Calculated properties

Within r²SCAN, TlHClF (space group Ima2) is found to have a ρ_calc of 5.15 g cm⁻³, a ΔE vs. competing phases of 17 meV per atom and an atomisation energy per atom of 3.04 eV/atom.
orthorhombic LiBa2Au (space group No. 38) was studied in r²SCAN, where its ρ_calc equals 5.35 g cm⁻³, its ΔE vs. competing phases equals 42 meV per atom, its atomisation energy per atom equals 2.66 eV/atom and its density of states at the Fermi energy equals 0.80 per eV per atom.
Within r²SCAN, rhombohedral La2YbTh2 (space group No. 166) is found to have an E_f of 0.1 eV/atom.
Within r2SCAN+rVV10, CaBi2Br2 (space group R-3m) is found to have a DOS effective mass of electrons m_de of 0.11 m0, a lightest principal electron mass of 0.06 m0, a heaviest principal electron mass of 0.40 m0, a vertical energy gap from the conduction band edge to the next band up of 1.62 eV, a m*_DOS,h of 1.46 m0 and an effective hole mass m_h* along the direction of smallest mass of 0.25 m0.
trigonal LiSb2O3I (space group No. 150) was studied in r2SCAN+rVV10, where its ρ_calc equals 4.75 g cm⁻³, its ΔE vs. competing phases equals -25 meV per atom and its atomisation energy per atom equals 3.93 eV/atom.
Within HSE, orthorhombic HgTaO3 (space group No. 38) is found to have a total magnetic moment per atom of 0.1 μB per atom.
Within r²SCAN, Li2Pd3Ag (space group P-3m1) is found to have a total magnetic moment per atom of 0.0 μB per atom.
Within r²SCAN, hexagonal CaPdAs (space group No. 187) is found to have a smallest principal plasma frequency ħω_p of 3.47 eV, a solar absorptance of a flat surface of 48 %, a Q_LSP (−ε′/ε″) at 633 nm of 0.00, a reflectivity R(λ = 633 nm) of 32 % and a daylight transmittance at a film thickness of 10 nm of 53 %.
tetragonal BaHfN2 (space group No. 129) was studied in r2SCAN, averaged at 300 K, where its average hole effective mass equals 0.84 m0.
Within r2SCAN+rVV10, from the optical spectrum, orthorhombic Ca3Zn2Ga2 (space group No. 71) (wavelength: 633, thickness: 10) is found to have a Drude plasma energy ħω_p of 4.19 eV.
Within r²SCAN, Tl3BO3 (space group P63/m) is found to have a ρ_calc of 7.94 g cm⁻³, a ΔE vs. competing phases of -44 meV per atom and an atomisation energy per atom of 4.45 eV/atom.
In the lab, Ag2HgI4 (I-4) shows a band gap of 2.45 eV (nanostructure, diffuse reflectance). tetragonal Ag2HgI4 (silver tetraiodomercurate) (space group No. 111) was studied in r2SCAN+rVV10, where its theoretical band gap equals 1.4 eV.